DFT results

Task: estimate the r2SCAN with the coupling to phonons result for GePt₂Sc in Cmcm, No. 63.
Answer: Sommerfeld coefficient γ in r2SCAN 3.60 mJ/(mol K²)

Task: estimate the DFT (r2SCAN) result for Hg₃O₆V₂(01-1) surface in P-1, No. 2.
Answer: surface energy 0.29 J/m2

Q: What does r2SCAN+rVV10 give for BaCaSi in F-43m, No. 216 (temperature: 300)?
A: The lattice thermal conductivity in its best direction at 300 K by the Boltzmann equation in r2SCAN is 3.78 W/(m K), the mean lattice thermal conductivity with one isotope of each element at 300 K by the Boltzmann equation in r2SCAN is 3.80 W/(m K), the share of the heat-carrying phonons' scattering that is by four-phonon collisions in r2SCAN with dispersion forces at 300 K is 17 %, the free path beyond which half of the heat is carried at 300 K by the Boltzmann equation in r2SCAN is 81.2 nm, the lattice thermal conductivity along a at 300 K by the Boltzmann equation in r2SCAN is 3.78 W/(m K) and the lattice thermal conductivity along b at 300 K by the Boltzmann equation in r2SCAN is 3.78 W/(m K).

Q: What does DFT (r2SCAN) give for LaNaPb₄Se₆ in I4₁/amd, No. 141?
A: The theoretical band gap is 1.27 eV.

Task: estimate the DFT (r2SCAN) result for O₂PbSc₂(101) surface in I4/mmm, No. 139.
Answer: work function 3.91 eV

Task: estimate the DFT (r2SCAN) result for K₂Li₄Lu₄O₉(11-1) surface in C2/m, No. 12.
Answer: surface energy 1.08 J/m2

Q: What does r2SCAN+rVV10 give for the (11-22) surface of InSnBi in P63/mmc?
A: The surface energy is 0.48 J/m2.

Q: What does r2SCAN+rVV10 give for praseodymium oxysulfide in I4/mmm, No. 139?
A: The lattice thermal conductivity along a at 300 K by the Boltzmann equation in r2SCAN is 8.74 W/(m K), the lattice thermal conductivity along b at 300 K by the Boltzmann equation in r2SCAN is 8.74 W/(m K), the lattice thermal conductivity along c at 300 K by the Boltzmann equation in r2SCAN is 2.97 W/(m K), the free path beyond which half of the heat is carried at 300 K by the Boltzmann equation in r2SCAN is 8.3 nm, the mean lattice thermal conductivity with one isotope of each element at 300 K by the Boltzmann equation in r2SCAN is 6.83 W/(m K) and the share of the heat-carrying phonons' scattering that is by four-phonon collisions at 300 K by the Boltzmann equation in r2SCAN is 11.0 %.

Q: What does DFT (r2SCAN) give for C₂NNbSc₂ in P-3m1, No. 164?
A: The density is 5.24 g/cm³, the energy above competing phases is 14 meV/atom, the cohesive energy is 6.95 eV/atom and the states at Fermi level is 0.12 per eV per atom.

Q: What does DFT (r2SCAN) give for Ti3B2N2 in R-3m?
A: The logarithmic mean energy of the phonons that couple in r2SCAN is 34.7 meV, the London penetration depth without defects in r2SCAN is 53 nm, the coherence length without defects in r2SCAN is 196 nm, the spread of the superconducting gap over the Fermi surface in r2SCAN is 63 % and the product of λ and the phonons' mean square energy in r2SCAN is 924 meV².

Task: estimate the the Bethe-Salpeter equation (on r2SCAN's bands) result for BaGeSe₂ in Cc, No. 9.
Answer: binding energy of the lowest singlet exciton by the Bethe-Salpeter equation 0.187 eV, height of the first bright exciton above the lowest singlet 0.000 meV, separation of the lowest singlet from the first that isn't dark 0.000 meV and height of the lowest singlet exciton above the lowest triplet 178.2 meV

Q: What does DFT (r2SCAN) give for Na₅Te in Pmmn, No. 59?
A: The density is 2.02 g/cm³, the cohesive energy is 1.70 eV/atom and the states at Fermi level is 0.324 per eV per atom.

Q: What does RPBE give for L11 CoPt in R-3m, No. 166 (compare: mixture)?
A: The volume in RPBE is 13.94 Å³ per atom, the formation energy in RPBE is -0.047 eV per atom and the largest moment on an atom in RPBE is 1.98 μB.
Measurements on CoPt (P4/mmm) find a volume of 13.34 Å³/atom (diffraction) and a formation enthalpy of -25 kJ/mol (thermochemical compilation).

Task: estimate the r2SCAN with the gap of HSE06, with independent particles result for B₅GeSi in C2, No. 5.
Answer: highest principal long-wave refractive index 3.01 and energy of the single oscillator that stands for its dispersion 5.6 eV

Task: estimate the DFT (r2SCAN) result for AgAl₅H₂O₁₀Pd₂ in P2/m, No. 10.
Answer: least plasma energy over polarisations 0.02 eV, ratio of the second-greatest to the greatest of the three principal plasma energies 0.93, share of sunlight that a flat surface absorbs 75 %, transmittance of daylight through a film 200 nm thick 13 %, plasmonic quality −ε1/ε2 at 555 nm 0.00 and reflectance at 555 nm 14 %

Q: What does r2SCAN+rVV10 give for NiSeSi in Pca2₁, No. 29?
A: The shear modulus is 83 GPa and the Young's modulus is 205 GPa.